First-principles data

- Hf₃Zn [#221]: r2SCAN meta-GGA V/N 19.7 Å³/atom
- Na₂SiTeO₆ [#146]: SevenNet-0 (machine-learned potential) C44 21.95 GPa, ν_VRH 0.295, aggregate compressional wave velocity V_P 5.855 km/s, S-wave velocity of the polycrystalline material 3.156 km/s, Debye temperature (elastic) 459.5 K
- In₂AlGaN₃Sb [#8]: r2SCAN meta-GGA V/N 18.3 Å³/atom
- CoNiAl₂ [#8]: r2SCAN meta-GGA resistivity ρ at 300 K 15.4 micro-ohm cm
- CuCrO2 [Cmcm], +1.5% uniaxial strain along [100]: DFT (PBEsol) highest Gamma-point phonon wavenumber of the calculated cell 719.0 1/cm, largest single-site spin moment (m_max) 2.403 Bohr magnetons, energy relative to the unstrained structure 1.502 meV atom⁻¹, axial stress under uniaxial loading (tensile positive) 3.058 GPa; vs observed: unstrained CuCrO2 (R-3m): ordered moment = 2.8 μB (single crystal, for Cr, 5 K, neutron diffraction)
- Cs₂CdCl₂Br₂ [#139]: r2SCAN+D3(BJ) static k value 6.7
- Hf4SiP [I422]: r2SCAN meta-GGA E_form -0.94 eV per atom
- In₄AsPSb₂ [#8], +2.4% shear strain between [010] and [100]: DFT (PBEsol) (remark: without LO-TO splitting) highest optical phonon frequency at Γ 299 1/cm
- Ba₂ZnCuAl₆ [#166]: HSE06 hybrid DFT calculated VBM–CBM gap 0.00 eV
- ordered Sn₀.₁Ge₀.₉ [#160]: r2SCAN meta-GGA (remark: without LO-TO splitting) highest optical phonon frequency at Γ 288 1/cm
- ZrHf₂S₂Se₄ [#5]: rVV10 lowest zone-centre optic mode frequency (negative when imaginary) 51.57 1/cm
- weberite strontium pyroantimonate: DFT (PBEsol) E_form -2.19 eV per atom